We ran r²SCAN on Pt3ZnB (space group P-62m) and found that its formation energy from the elements is -0.34 eV atom⁻¹. We ran r²SCAN on HfTi2O6 (space group C2/m) and found that its net magnetization is 0.00 μB/atom. When C14 YMg2 is calculated with r²SCAN, the formation energy from the elements is -0.11 eV atom⁻¹. Experimentally, YMg2 (P63/mmc) has a formation enthalpy of -42.61 kJ/mol (calorimetry). We ran r2SCAN+rVV10 on Ca2CdBi2 (space group Cmc21) and found that its formation energy from the elements is -0.81 eV atom⁻¹. When a (001)-oriented Sm2Cr2C3 surface (space group C2/m) is calculated with r²SCAN, the specific surface energy is 1.29 J m-2. We ran r²SCAN on filled Ti2Ni-type Zr4Cu2O and found that its elongation of the Wulff shape is 1, its flatness of the equilibrium crystal habit is 1, its average surface energy of the equilibrium crystal shape is 1.938 J m-2, its formation energy at a particle size of 5 nm is -0.741 eV atom⁻¹ and its sphericity (Wulff construction) is 0.99. We ran r²SCAN on zabuyelite (dilithium carbonate) (space group C2/c) and found that its hole polaron level depth (ε_pol − E_VBM) is 2.66 eV and its self-trapping energy for holes is 1.13 eV. When Mg8PbGe7As12P4 (space group P1) is calculated with r2SCANh, the net magnetization is 0.00 μB/atom.